ordered In$_{0.5}$Ga$_{0.5}$As (P3m1), at 6 GPa by revTPSS -> volume 23.6 Å3/atom
ordered Cd$_{0.5}$Zn$_{0.5}$O (P3m1), -1.5% biaxial strain in the (0001) plane by DFT-PBEsol -> volume 13.7 Å3/atom
Ca$_{2}$Mg$_{2}$HfScGe$_{4}$ (Amm2), +1.6% biaxial strain in the (001) plane by DFT-PBEsol -> volume 21.1 Å3/atom
LaAgSeTe (R3m), at 2 GPa by PBE+D3(BJ) (remark: doubtful: the cells may differ in a second way, such as a distortion that only some of them made, so their differences needn't come from the stated change) -> volume 26.8 Å3/atom
Si2CGe (I-42d), +0.75% biaxial strain in the (100) plane by DFT-PBEsol -> volume 15.1 Å3/atom
HfZrNb2O8 (Amm2), -1% biaxial strain in the (001) plane by DFT-r2SCAN -> volume 10.7 Å3/atom
ordered Al$_{0.25}$Ga$_{0.75}$P (P$\bar{4}$3m), +3% biaxial strain in the (001) plane by PBE+D3(BJ) -> volume 21.2 Å3/atom
SrBi$_{3}$ (Pm$\bar{3}$m) by PET-MAD-S 1.6 (machine-learned potential) -> volume 32.1 Å3/atom
ilmenite zinc metastannate by rev-vdW-DF2 -> volume 11.7 Å3/atom
ordered Hf$_{0.25}$Zr$_{0.75}$S$_{2}$ (P1), -1.6% uniaxial strain along [100] by GFN1-xTB (tight binding) -> volume 21.0 Å3/atom
Mn$_{4}$ZnO$_{8}$ (C2/m), +2.4% biaxial strain in the (001) plane by CHGNet 0.3.0 (machine-learned potential) -> volume 12.2 Å3/atom
ZrNbO$_{4}$ (P$\bar{4}$m2) by DFT-PBE -> volume 11.1 Å3/atom
Be$_{3}$Cu (C2/m), -1% biaxial strain in the (010) plane by DFT (LDA) -> volume 8.3 Å3/atom
GeV$_{7}$C$_{7}$Sn (P3m1) by DFT-PBE -> volume 12.7 Å3/atom
ZrNb$_{3}$ (Cmmm) by DFT-PBEsol -> volume 18.5 Å3/atom
M'-type yttrium tantalate, +0.5% biaxial strain in the (100) plane by AM05 -> volume 12.2 Å3/atom; vs measured: unstrained YTaO4 (P2/c): volume = 12.21 Å³/atom (diffraction)
Al3InN4 (P-43m) by SevenNet-l3i5 (machine-learned potential) -> volume 11.8 Å3/atom
ordered Hf$_{0.25}$Zr$_{0.75}$O$_{2}$ (C2/m) by DFT-PBEsol -> volume 12.6 Å3/atom
SnSTe (P3m1) by PBE+D3(BJ) -> volume 26.1 Å3/atom
SnSb (tin antimonide) (P6/mmm) by PET-OMat-S (machine-learned potential) -> volume 28.9 Å3/atom; vs measured: SnSb (Fm-3m): volume = 28.79 Å³/atom (diffraction)
InGa$_{2}$N$_{3}$ (C222) by PET-OMat-S (machine-learned potential) -> volume 13.1 Å3/atom
TiMoN (I-4m2), -1% uniaxial strain along [001] by DFT (LDA) -> volume 11.4 Å3/atom
Mg2ZnO3 (P-3m1), -3% uniaxial strain along [0001] by DFT-PBEsol -> volume 9.3 Å3/atom
SrHfNi2Sb2 (R3m, #160), -2% [1-100] uniaxial strain by SevenNet-0 (machine-learned potential) -> volume 22.9 Å3/atom
Pb2ScNbO6 (Pmm2) by DFT (LDA) -> volume 13.2 Å3/atom
ordered Sn$_{0.5}$Ge$_{0.25}$Si$_{0.25}$ (Pmm2), +0.75% biaxial strain in the (001) plane by PET-MAD-S 1.6 (machine-learned potential) -> volume 28.2 Å3/atom
SnSi5C4Ge2 (P3m1) by GFN1-xTB (tight binding) -> volume 15.0 Å3/atom
MgScAgTl (F$\bar{4}$3m) by PET-OMat-S (machine-learned potential) -> volume 21.0 Å3/atom
WTiV$_{2}$O$_{8}$ (Pm) by DFT-PBE -> volume 10.7 Å3/atom
ordered PtGe$_{0.25}$Si$_{0.75}$ (Pm), +0.5% uniaxial strain along [010] by DFT-PBE -> volume 15.8 Å3/atom
face-centered cubic gold by EAM (force field) -> volume 16.8 Å3/atom; vs measured: volume = 16.96 Å³/atom (diffraction)
AgAu$_{3}$O$_{2}$ (R$\bar{3}$m) by DFT-PBEsol -> volume 17.3 Å3/atom